Computed values

CsRbCrF6 (space group Cmcm) by r²SCAN -> theoretical E_CBM − E_VBM over the mesh k-points only (may exceed the true E_g, taken as 0 if below 0.1 eV) 0.69 eV
rhombohedral perovskite KNbO3, under uniaxial strain of -2% in the [11-20] direction by PBEsol (remark: doubtful) -> directionally averaged hole effective mass (harmonic mean) 1.481 m₀
GeSi2O6 (space group C2), +1.6% biaxial strain in the (100) plane, other dimensions held by PET-OMAD-S (machine-learned potential) -> strain energy per atom 1.911 meV atom⁻¹, direction-averaged in-plane stress σ_ip (positive for tension) 1.470 GPa
ZrGeO4 (space group P2/c, monoclinic) by MACE-MPA-0 (machine-learned potential) -> volume per atom 12.8 Å3/atom; vs experiment: ZrGeO4 (I41/a): volume = 10.41 Å³/atom (diffraction)
ordered Ga0.75Al0.25P (space group P3m1, trigonal), under uniaxial strain of -2% in the [0001] direction by PBEsol (remark: doubtful) -> low-frequency dielectric constant 11.9
CaZn2Sb2 (space group P-3m1), at 1.5 GPa by PBE -> theoretical E_g 0.00 eV; vs experiment: CaZn2Sb2 (P-3m1) at ambient pressure: band gap = 0.26 eV (polycrystal, thermal gap from the Seebeck maximum)
tetradymite-type Sb2SeTe2, under biaxial strain of +0.75% in the (0001) plane by LDA -> volume per atom 29.4 Å3/atom; vs experiment: unstrained Sb2SeTe2 (R-3m): volume = 30.32 Å³/atom (302 K, diffraction)
MoReTe4 (space group P-6m2, hexagonal) by LDA (remark: doubtful) -> largest atomic spin magnetic moment 0.000 Bohr magnetons
NbSSe (space group P3m1, trigonal) by PBE+D3(BJ) -> volume per atom 19.2 Å3/atom
SrTiO3 (space group Amm2, orthorhombic), (010) plane strained biaxially by +2%, remaining dimensions unchanged by r²SCAN -> theoretical direct band gap 2.725 eV; vs experiment: unstrained SrTiO3 (cubic perovskite): smallest direct gap = 3.75 eV (Γ-Γ)
ordered Sc0.75In0.25N (space group C2/m, monoclinic), under biaxial strain of -1.5% in the (001) plane by LDA -> directionally averaged hole effective mass (harmonic mean) 0.593 m₀
Ge2InGaTe5 (space group P3m1, trigonal), under biaxial strain of -2% in the (0001) plane by LDA (remark: doubtful: the k-mesh, or the interpolation on it, may be too coarse) -> electronic density of states near the Fermi level (within about 0.2 eV) 0.412 states/eV per atom
ordered Cs0.5Na0.5SnCl3 (space group P4/mmm, tetragonal) by PET-OMat-S (machine-learned potential) (remark: without LO-TO splitting) -> highest-frequency Γ mode without LO–TO splitting 232 cm-1
Sn2Si3Ge5 (space group C2) by PET-OMat-S (machine-learned potential) -> shear modulus (VRH average) 41.01 GPa, Hill-averaged Young's modulus 99.69 GPa
Au by EAM (force field) -> longitudinal acoustic velocity (polycrystalline average) 3.196 km/s, speed of sound (shear waves, polycrystal) 1.283 km/s, Debye temperature from elastic constants 165.4 K; vs experiment: longitudinal speed of sound = 3.24 km/s (approximate), transverse speed of sound = 1200 m/s (293 K, hard drawn), Debye temperature = 170 K (approximate)
BaCuSF (space group P4/nmm) by r2SCAN+D3(BJ) -> electron effective mass m* 0.48 m₀
ordered Ga0.625Al0.375N (space group Cm, monoclinic), under uniaxial strain of -1.5% in the [001] direction by PBEsol -> volume per atom 10.9 Å3/atom
Hf3ReS8 (space group P-6m2, hexagonal), at 1.5 GPa by PBE+D3(BJ) (remark: doubtful) -> electronic density of states near the Fermi level (within about 0.4 eV) 0.291 states/eV per atom
MoVN2 (space group Pmm2, orthorhombic) by r²SCAN -> ΔE_f -0.90 eV atom⁻¹
MnFe2Pt4Ni5 (space group P4mm), -3% uniaxial strain along [001] by PBEsol -> volume per atom 12.4 Å3/atom
BN (space group Fmm2, orthorhombic), under uniaxial strain of +2.4% in the [100] direction by rVV10 -> directionally averaged hole effective mass (harmonic mean) 0.950 m₀, strain energy per atom 12.66 meV atom⁻¹, uniaxial tensile stress (negative in compression) 18.59 GPa
RbLaSn2O6 (space group P4/mmm, tetragonal), under biaxial strain of +0.75% in the (100) plane by MACE-MPA-0 (machine-learned potential) -> strain energy per atom 1.435 meV atom⁻¹, direction-averaged in-plane stress σ_ip (positive for tension) 2.152 GPa
BiScSeTe2, 2D slab by HSEsol -> theoretical direct band gap 1.372 eV
TaW3S4Se4 (space group P3m1, trigonal), strained +2.4% in shear between [1-100] and [11-20] by GFN1-xTB (tight binding) -> electronic density of states near the Fermi level (within about 0.4 eV) 0.289 states/eV per atom, strain energy per atom 2.327 meV atom⁻¹, stress in shear 1.759 GPa
ScPd4AuZn2 (space group R-3m, rhombohedral) by SevenNet-l3i5 (machine-learned potential) -> volume per atom 15.9 Å3/atom
CaCu3Ti4O12 (space group Im-3), +0.75% biaxial strain in the (001) plane by PBE -> density 4.862 g/cm^3, mean NN distance 2.015 Å, shortest Ca–neighbor distance in the first coordination shell 2.614 Å, longest Ca bond length in the first coordination shell 2.637 Å, ε_zz (z normal to the (001) plane) -0.472 %
TiTa8AlC6 (space group P-6m2, hexagonal) by r²SCAN -> electronic density of states near the Fermi level (within about 0.4 eV) 0.382 states/eV per atom, DOS spin polarization near E_F 4.72 %, largest atomic spin magnetic moment 0.785 Bohr magnetons
Sn3Ge3N8 (space group R3), +1.6% biaxial strain in the (0001) plane, other dimensions held by PBE -> mean NN distance 1.923 Å, shortest N–neighbor distance in the first coordination shell 1.858 Å, longest N bond length in the first coordination shell 2.084 Å
LaAl2B (space group P6222, hexagonal), under uniaxial strain of -2% in the [11-20] direction by PET-OMAD-S (machine-learned potential) -> volume per atom 18.0 Å3/atom
SnPbSSe, sheet, +1.5% biaxial strain in its plane by PW91 (remark: doubtful) -> ionization energy 4.80 eV
YScAl2O6 (space group P-3m1, trigonal) by PBEsol -> electron effective mass m* 0.42 m₀
TiMnO4 (space group Cmmm, orthorhombic) by r²SCAN (remark: doubtful) -> directionally averaged hole effective mass (harmonic mean) 2.768 m₀